First-principles data

DFT-LDA predicts that trigonal In4Se3S (P3m1) has an average volume per atom of 27 Å3/atom.

DFT-LDA predicts that B2 RuSc (Pm-3m) has an average volume per atom of 16 Å3/atom. In the lab, it shows a volume of 16.43 Å³/atom (diffraction).

PBE+D3(BJ) predicts that trigonal Al8Te2Se5S (P3m1) has an average volume per atom of 26 Å3/atom.

DFT-LDA gives orthorhombic Pt2PbO3 (Cmmm) an average volume per atom of 15 Å3/atom.

PET-MAD-S 1.6 (machine-learned potential) predicts that orthorhombic Nb3Ta2C2N3 (Amm2) ((001)-plane biaxial strain: -1%) has an average volume per atom of 11 Å3/atom.

GGA-PBEsol gives BaPbZrNbO6 (P42/mmc) an average volume per atom of 14 Å3/atom.

GGA-PBE gives Tl6Sb5Bi (P-4m2) an average volume per atom of 40 Å3/atom.

GGA-PBE predicts that hcp La has an average volume per atom of 38 Å3/atom. In experiments on La (Fm-3m), the volume is 37.13 Å³/atom (diffraction).

GGA-PBE gives monoclinic TiSi2O6 (C2) an average volume per atom of 15 Å3/atom.

GGA-PBEsol predicts that IrCoNi2Si4 (Pm) (+2.4% biaxial strain in the (001) plane) has an average volume per atom of 13 Å3/atom.

r2SCAN+rVV10+SOC gives rock salt PbSe (initial structure: rock salt) an average volume per atom of 29 Å3/atom. Measurements on it find a volume of 28.67 Å³/atom (298 K, diffraction).

CHGNet 0.3.0 (machine-learned potential) gives 2H delafossite AlCuO2 ((0001)-plane biaxial strain: +2%) an average volume per atom of 11 Å3/atom. In the lab, unstrained AlCuO2 (P63/mmc) shows a volume of 9.99 Å³/atom (diffraction).

GGA-PBE gives tetragonal ZrTiPb2O6 (P4/mmm) an average volume per atom of 14 Å3/atom.

GGA-PBE gives full-Heusler MnNi2Ge an average volume per atom of 12 Å3/atom.

MACE-MPA-0 (machine-learned potential) predicts that monoclinic LiNaC2 (C2/c) has an average volume per atom of 15 Å3/atom.

r2SCAN+D3(BJ) gives triclinic H12CuSnN2O6 (P-1) an average volume per atom of 7 Å3/atom. Experimentally, H12CuSnN2O6 (P-1) has a volume of 7.88 Å³/atom (diffraction).

WC gives cubic SnSrO3 (Pm-3m) (at 16 GPa) an average volume per atom of 13 Å3/atom. In experiments on SnSrO3 (Pnma) at ambient pressure, the volume is 13.07 Å³/atom (diffraction).

WC gives hexagonal CdTe (P6_3mc) an average volume per atom of 34 Å3/atom. When CdTe (F-43m) is measured, the volume is 34.01 Å³/atom (diffraction).

DFT-LDA gives trigonal TiS2 (P-3m1) an average volume per atom of 17 Å3/atom. Experiment gives it a volume of 18.96 Å³/atom (diffraction).

PBE+D3 gives zinc blende BP an average volume per atom of 12 Å3/atom. Measurements on BP (F-43m) find a volume of 11.68 Å³/atom (diffraction).

spline MEAM (force field) gives Ti (P6/mmm) (+0.5% uniaxial strain along [11-20]) an average volume per atom of 17 Å3/atom. Experimentally, unstrained Ti (P63/mmc) has a volume of 17.66 Å³/atom (diffraction).

MACE-MPA-0 (machine-learned potential) predicts that Sr2LaNbO6 (P4/mmm) has an average volume per atom of 17 Å3/atom.

GGA-PBEsol predicts that cubic Ta (Im-3m) (at 4 GPa) has an average volume per atom of 17 Å3/atom. Experimentally, Ta (Im-3m) at ambient pressure has a volume of 18.06 Å³/atom (diffraction).

PBE+D3(BJ) gives rhombohedral Cd2SeTe (R3m) an average volume per atom of 31 Å3/atom.